First-principles data

The (110) facet of titanium monosilicide (Fm-3m) (7.1 Å film) was studied in PBE, where its calculated band gap equals 0.00 eV. In experiments on bulk TiSi (Pnma), the band gap is 0 eV (metallic, no gap). Within LDA, the (001) facet of body-centered tetragonal indium (13.6 Å film) is found to have a calculated band gap of 0.00 eV. In experiments on bulk In (I4/mmm), the band gap is 0 eV (a metal, no gap). Within r2SCAN, SrCaSn2O6 (Fm-3m) is found to have a calculated band gap of 1.94 eV. The (11-20) facet of PbZnS2 (R3m) (7.8 Å film) was studied in HSE06@PBE, where its calculated band gap equals 2.47 eV. Within PBE0@PBE, the (11-20) facet of MgZnO2 (P3m1) (8.2 Å film) is found to have a calculated band gap of 4.55 eV. Experimentally, MgZnO2 (alloy, P63mc) has a band gap of 4.5 eV (film). Within PBE+D3(BJ), a nanosheet of Ge2RhVTe6 (R3) (2 layers) is found to have a calculated band gap of 0.00 eV. Within r²SCAN+rVV10, the (110) facet of zinc-blende SnGe (6.6 Å film, hydrogen-capped) is found to have a calculated band gap of 1.10 eV. Within HSEsol, Ge2ZrTiO8 (I-4) is found to have a calculated band gap of 4.26 eV. Within MS2, LiBO2 (P21/c) is found to have a calculated band gap of 5.99 eV. Measurements on it find an optical gap of 7.56 eV (vacuum-UV transmission cutoff). Within PBEsol, beta-germanium nitride is found to have a calculated band gap of 2.13 eV. Within LDA, the (110) facet of NaYAgIn (P4mm) (5.1 Å film) is found to have a calculated band gap of 0.00 eV. Within WC, the (110) facet of Nb2RhGa (Pmmm) (4.6 Å film) is found to have a calculated band gap of 0.00 eV.